Ga5AlP4Sb2 (Cm, monoclinic)
functional: SOGGA
theoretical band-gap energy: 0.0 eV

CaZn3Ge2(100) (C2/m, monoclinic), 14.4 Å film
functional: DFT-PBEsol
theoretical band-gap energy: 0.0 eV

TiTaAl(10-10) (P6_3/mmc, hexagonal), 11.8 Å film
functional: DFT-PBEsol
theoretical band-gap energy: 0.0 eV

Y8RuCu2 (C2/m), (100) surface, 8.1 Å film
functional: SG4
theoretical band-gap energy: 0.0 eV

YScAuAg(110) (F-43m, cubic), 9.8 Å film
functional: HISS
theoretical band-gap energy: 0.0 eV

YSc2Ni3, (110) surface slab, about 9 Å thick, with Hf for the outermost Sc
functional: DFT-PBEsol
theoretical band-gap energy: 0.0 eV

YScVAsO8 (I-4m2, tetragonal)
functional: DFT-HSE06
theoretical band-gap energy: 5.1 eV

Ta3Mo2Rh(110) (P4/mmm, tetragonal), 9.1 Å film
functional: DFT-PBEsol
theoretical band-gap energy: 0.0 eV

1T-TiSSe, freestanding sheet, 3 layers
functional: DFT (LDA)
theoretical band-gap energy: 0.0 eV

Fe3PdNi6(100) (P2_1/m, monoclinic), 12.6 Å film
functional: DFT-HSE06
theoretical band-gap energy: 0.0 eV

La2Se3 (R-3c, rhombohedral)
functional: DFT-HSE06
theoretical band-gap energy: 3.2 eV
expt.: La2Se3 (I-43d): band gap 2.3 eV

LaRu(11-20) (P6_3/mmc, hexagonal), 9.7 Å film
functional: HISS
theoretical band-gap energy: 0.0 eV

Sr3SiO (Imma, orthorhombic)
functional: vdW-DF
theoretical band-gap energy: 0.3 eV
expt.: Sr3SiO (Pnma): optical gap 0.84 eV (from a Tauc plot for a direct gap, at room temperature, by diffuse reflectance, on a pressed powder)

Pd3Sn(100) (I4/mmm, tetragonal), 6.1 Å film
functional: DFT-HSE06
theoretical band-gap energy: 0.0 eV

HfSnSe2Te2(100) (C2/m, monoclinic), 6.2 Å film
functional: DFT-HSE06
theoretical band-gap energy: 0.0 eV

AuInBi(11-20) (P3m1, trigonal), 7.0 Å film
functional: DFT-PBEsol
theoretical band-gap energy: 0.0 eV

ScAl3As4S16 (I-4, tetragonal)
functional: GW (G0W0@PBEsol)
theoretical band-gap energy: 3.0 eV

CaPdIn2(001) (Cmcm, orthorhombic), 7.7 Å film
functional: DFT-HSE06
theoretical band-gap energy: 0.0 eV

In2CrO6 (I-42m, tetragonal)
functional: TASK
theoretical band-gap energy: 2.3 eV

RhNiP(100) (P4/nmm, tetragonal), 8.7 Å film
functional: BEEF-vdW
theoretical band-gap energy: 0.0 eV

TiMoCu (P4/nmm), (100) surface, 6.2 Å film
functional: r2SCAN+D3(BJ)
theoretical band-gap energy: 0.0 eV

AuGaS2(010) (Cc, monoclinic), 8.4 Å film
functional: DFT-r2SCAN
theoretical band-gap energy: 1.9 eV

YRhTe (F-43m, cubic)
functional: HSEsol
theoretical band-gap energy: 0.9 eV

Ag3Cu7 (P4/mmm), (101) surface, 11.2 Å film
functional: DFT-HSE06
theoretical band-gap energy: 0.0 eV

WRh4Pt4(001) (I4/mmm, tetragonal), 3.9 Å film
functional: DFT-r2SCAN
theoretical band-gap energy: 0.0 eV

FeIr3Ga2 (P4/mmm), (101) surface, 11.4 Å film
functional: DFT-r2SCAN
theoretical band-gap energy: 0.0 eV

BaPdAg2In4(10-10) (R-3m, rhombohedral), 5.4 Å film
functional: optPBE-vdW
theoretical band-gap energy: 0.0 eV

VGe2 (P6222), (11-20) surface, 4.0 Å film
functional: r2SCAN+D3(BJ)-ATM
theoretical band-gap energy: 0.0 eV

Rb2K2BeAs2, (11-20) surface slab, about 8 Å thick (on the ordered crystal's own axes), with Mg for the outermost Be
functional: HISS
theoretical band-gap energy: 0.9 eV

PdAuSn6Sb2(100) (C2, monoclinic), 11.6 Å film
functional: DFT-HSE06
theoretical band-gap energy: 0.0 eV

TiAgIn (C2/m, monoclinic)
functional: WC
theoretical band-gap energy: 0.0 eV

KScRu2O6(100) (Imm2, orthorhombic), 11.3 Å film
functional: DFT-PBEsol
theoretical band-gap energy: 0.0 eV